Within r2SCAN, LaSSe (space group I4/mmm, tetragonal) is found to have a ρλ along the worst axis of 542 ×10⁻¹⁶ Ω m².

AgS2O6F2 (space group P-1) was studied in r²SCAN+rVV10, where its F 2p PDOS per atom integrated over occupied states equals 5.4 and its fluorine 2p band centre (filled states only, valence band top at zero) equals -5.31 eV.

Within r²SCAN+rVV10, Sr2SnS4 (space group Cmmm) is found to have a modulus of rigidity of 25.9 GPa, a Young's modulus of 64.9 GPa, a negative ratio of transverse to axial strain of 0.26, a ρ_calc of 3.49 g/cm^3, a modulus of hydrostatic compression of 44.0 GPa and a universal anisotropy index A^U of 0.38. Experiment gives Sr2SnS4 (orthorhombic) a density of 3.66 g/cm³ (alternative orthorhombic cell, X-ray density).

2H-tungsten diselenide was studied in r²SCAN+rVV10, where its density of states effective mass for electrons equals 1.7 mₑ, its effective density of states for electrons at T = 300 K equals 5.4e+19 cm⁻³, its gap to the next-higher conduction band equals 0.62 eV, its effective mass of holes equals 0.82 mₑ, its density of states effective mass of holes equals 0.83 mₑ and its valence-band effective DOS at 300 K equals 1.9e+19 cm⁻³. When WSe2 (1H monolayer, P63/mmc) is measured, the hole mass is 0.42 m_e (monolayer, doped, scanning SET compressibility).